Calculated properties

Formula & Symmetry & expt. & Method & Result \\
\hline
Na2CaMnCl6 & R3 & - & r2SCAN+U+rVV10 & magnetic moment at the Mn site 4.50 μ_B \\
usovite-type Ba$_2$CaCuFe$_2$F$_{14}$ & - & - & r2SCAN+U & magnetic moment at the Cu site -0.79 μ_B; magnetic moment at the Fe site 4.06 μ_B \\
RbBaCrS4 & P21/m & - & r2SCAN+rVV10 & magnetic moment at the Cr site 1.05 μ_B \\
K2Sr2NpO6 & C2/m & - & r²SCAN & magnetic moment at the Np site 1.03 μ_B \\
Cs3Ce2PuTe6 & C2/m & - & r2SCAN+rVV10 & magnetic moment at the Ce site 1.04 μ_B; magnetic moment at the Pu site 4.97 μ_B \\
RbTi2Cl8 & P-1 & - & r2SCAN+U+rVV10 & magnetic moment at the Ti site 0.43 μ_B \\
monoclinic K$_4$Np$_3$MoO$_{12}$ & C2/m & - & r2SCAN+U & magnetic moment at the Mo site 1.74 μ_B \\
rhombohedral Tl$_3$Ce$_3$TiS$_8$ & R$\bar{3}$m & - & r2SCAN+rVV10 & magnetic moment at the Ti site 0.09 μ_B \\
Hf2FeIn & P4/mmm & - & r²SCAN & magnetic moment at the Hf site -0.26 μ_B; magnetic moment at the Fe site 1.88 μ_B; magnetic moment at the In site 0.03 μ_B \\
Ba3LaMg4 & P4/mmm & - & r²SCAN & magnetic moment at the La site 0.13 μ_B \\
rhombohedral Rb$_4$CeSc$_3$Te$_8$ & R$\bar{3}$m & - & r2SCAN+rVV10 & magnetic moment at the Ce site 1.04 μ_B \\
BaSr3Ir2 & C2/m & - & r2SCAN+rVV10 & magnetic moment at the Ba site 0.03 μ_B \\
orthorhombic NbV$_2$MoTe$_8$ & Pmm2 & - & r2SCAN+rVV10 & magnetic moment at the Nb site -0.24 μ_B; magnetic moment at the Mo site -0.34 μ_B \\
cubic Cu$_6$CoO$_8$ & Fm$\bar{3}$m & - & r2SCAN+U & magnetic moment at the Cu site 0.47 μ_B; magnetic moment at the Co site -2.60 μ_B; magnetic moment at the O site 0.10 μ_B \\
triclinic Cs$_2$PuO$_2$(OH)$_2$ & P$\bar{1}$ & - & r²SCAN & magnetic moment at the Pu site 3.55 μ_B \\
monoclinic CsAmPS$_4$ & P2$_1$/m & - & r2SCAN+rVV10 & magnetic moment at the Am site 6.49 μ_B \\
tetragonal CoNi$_3$ & I4/mmm & CoNi3 (alloy, Fm-3m): ordered moment 1.9 μB (for Co, neutron diffuse scattering) & r²SCAN & magnetic moment at the Co site 1.97 μ_B \\
SrCa3Pd & Pm-3m & - & r²SCAN & magnetic moment at the Sr site 0.09 μ_B; magnetic moment at the Pd site 0.05 μ_B \\
KCaCrF6 & P-31c & - & r2SCAN+U & magnetic moment at the Cr site 2.41 μ_B \\
rhombohedral NaIn$_2$VF$_6$ & R$\bar{3}$m & - & r2SCAN+U & magnetic moment at the V site 1.55 μ_B \\
cubic PuCoSb & F$\bar{4}$3m & - & r²SCAN & magnetic moment at the Pu site 4.67 μ_B; magnetic moment at the Co site -1.30 μ_B; magnetic moment at the Sb site -0.10 μ_B \\
orthorhombic BiCr$_2$IrO$_8$ & Cmmm & - & r2SCAN+U & magnetic moment at the Cr site 2.31 μ_B; magnetic moment at the Ir site -0.65 μ_B \\
triclinic V$_{13}$Fe$_2$ & P$\bar{1}$ & - & r²SCAN & magnetic moment at the Fe site -1.32 μ_B \\
monoclinic VP$_2$O$_7$ & P2$_1$ & - & r2SCAN+U & magnetic moment at the V site 0.82 μ_B \\